First-principles data

MnFe3Pd3Ni [Pmm2] (+2.4% biaxial strain in the (001) plane, other dimensions held) was studied in SevenNet-l3i5 (machine-learned potential), where its energy relative to the unstrained cell equals 15.12 meV/atom and its mean in-plane stress, positive in tension equals 7.512 GPa.
Co₂Pd₃Fe₃ [Pmmm] was studied in SevenNet-0 (machine-learned potential) (remark: doubtful: it relaxed to a cell whose proportions differ from the given one's by over 8%), where its lowest optical phonon at the zone centre (negative if imaginary) equals 47.66 cm⁻¹.
Ag2AlBiO4 [P2/m] was studied in PBEsol (remark: without LO-TO splitting), where its highest zone-center phonon frequency equals 621 cm-1.
Within rVV10, C₁₈H₂₂Al₂O₄Se₂ [P-1] (at 4 GPa) is found to have a calculated smallest direct gap of 3.276 eV.
BaGe₃S₄ [Cmmm] was studied in HSE06, where its calculated smallest direct gap equals 1.016 eV.
Within PBEsol, Zr3IrCoNiAl3 [P-6] (+1.2% biaxial strain in the (0001) plane) is found to have a density of states within about 0.2 eV of the Fermi level of 0.519 states/eV per atom and a mean in-plane stress, positive in tension of 1.701 GPa.
Ni₂Cr [Pnma] was studied in HSE06, where its formation energy equals 0.59 eV/atom.
MoPt2 [Immm] (at 4 GPa) was studied in HSE06, where its volume equals 14.7 Å³/atom. Measurements on MoPt2 (Immm) at ambient pressure find a volume of 15.06 Å³/atom (diffraction).
GaVSe4 [Pnc2] was studied in PBEsol, where its density of states within about 0.4 eV of the Fermi level equals 0.581 states/eV per atom, its shear modulus (Hill average) equals 30.82 GPa, its Young's modulus (Hill average) equals 81.72 GPa, its Poisson's ratio (Hill average) equals 0.326, its longitudinal speed of sound in a polycrystal equals 4.467 km/s and its transverse speed of sound in a polycrystal equals 2.272 km/s.
Within TM, YCaB₂S₆ [R-3] (at 1.5 GPa) is found to have a density of states within about 0.2 eV of the Fermi level of 0.709 states/eV per atom.
Within PBEsol, GaAlCdPtSc₄ [R3m] is found to have a formation energy of -0.66 eV/atom.
Within HSE06, RuIn2 [P4/mmm] is found to have a volume of 20.9 Å³/atom.
Ga₂SeSTe [Cc] ([010], [001] shear strain component = +3%) was studied in B1WC, where its calculated smallest direct gap equals 2.775 eV and its median energy of the optical transitions equals 5.955 eV.
Within r²SCAN, In₄HgPd [P4/mmm] is found to have a density of states within about 0.2 eV of the Fermi level of 0.344 states/eV per atom, a shear modulus (Hill average) of 20.75 GPa, a Young's modulus (Hill average) of 55.60 GPa, an elastic constant C11 of 92.78 GPa, an elastic constant C12 of 43.43 GPa and an elastic constant C13 of 45.71 GPa.
Within DD-RSH-CAM, COSe [R3m] is found to have a calculated band gap of 7.05 eV.
Mn₂Hf₇ [C2/m] was studied in TM, where its calculated band gap equals 0.00 eV.